We ran DFT-r2SCAN on Tl3WO3F3 [R3, rhombohedral] and found that its atomic volume is 18.4 Å³ per atom.
When RhPt2Ga2 [P-3m1, trigonal] is calculated with r2SCAN+SOC, the atomic volume is 15.4 Å³ per atom.
We ran DFT-HSE06 on ZrMoCr2C2 [P4mm, tetragonal] and found that its atomic volume is 11.6 Å³ per atom.
We ran DFT-HSE06 on trigonal BiF3 and found that its atomic volume is 12.9 Å³ per atom. When BiF3 (Fm-3m) is measured, the volume is 12.10 Å³/atom (295 K, diffraction).
When ordered InAs0.5Sb0.5 [P-4m2, tetragonal] is calculated with DFT-r2SCAN, the atomic volume is 31.8 Å³ per atom.
When V8Mo3 [C2/m, monoclinic] is calculated with DFT-PBEsol, the atomic volume is 13.5 Å³ per atom.
When MoPt2 [C2/m, monoclinic] is calculated with DFT-r2SCAN, the atomic volume is 15.2 Å³ per atom. In the lab, MoPt2 (Immm) shows a volume of 15.06 Å³/atom (diffraction).
When YLuGe2O7 [C2, monoclinic] is calculated with DFT-PBEsol, the atomic volume is 13.7 Å³ per atom.
When Zr4CuAu3AlGa3 [R3m, rhombohedral] is calculated with DFT-r2SCAN, the atomic volume is 19.9 Å³ per atom.
When La2SnO [P4/nmm] is calculated with DFT-PBEsol, the atomic volume is 25.7 Å³ per atom.
When TiNi2SiGe [Fmm2] is calculated with PET-OMat-S (machine-learned potential), the atomic volume is 13.5 Å³ per atom.
We ran AM05 on Hf3Zr3GaBi2 [P-62m, hexagonal] and found that its atomic volume is 21.7 Å³ per atom.